Simulation summary

GGA-PBEsol run on rhombohedral CuScO2, Ga atom occupying a Sc lattice site, 1 in 7 finished: calculated largest gap near E_F = 2.258 eV, calculated HOMO-LUMO gap = 2.258 eV [experiment: undoped CuScO2 (3-layer polytype, R-3m): optical gap = 3.88 eV (powder, UV-vis absorption spectra)]
LDA run on triclinic Ge6SSe4Te [P1, No. 1], neutral Te self-interstitial, 24-atom cell, from the pure elements (remark: doubtful: it includes the strain energy of another functional's geometry) finished: defect formation energy = 2.82 eV
HSE run on UN2 [Fm-3m], (111) surface, 12.1 Å film finished: specific surface energy = 1.09 J m⁻²
r²SCAN run on TiFe2Ga [Fm-3m] (remark: doubtful) finished: unit-cell parameter a = 5.963 angstrom, crystal density = 7.184 g/cm^3, average nearest-neighbor distance ⟨d_NN⟩ = 2.582 angstrom, shortest interatomic distance d_min = 2.582 angstrom [experiment: a = 5.854 Å (diffraction)]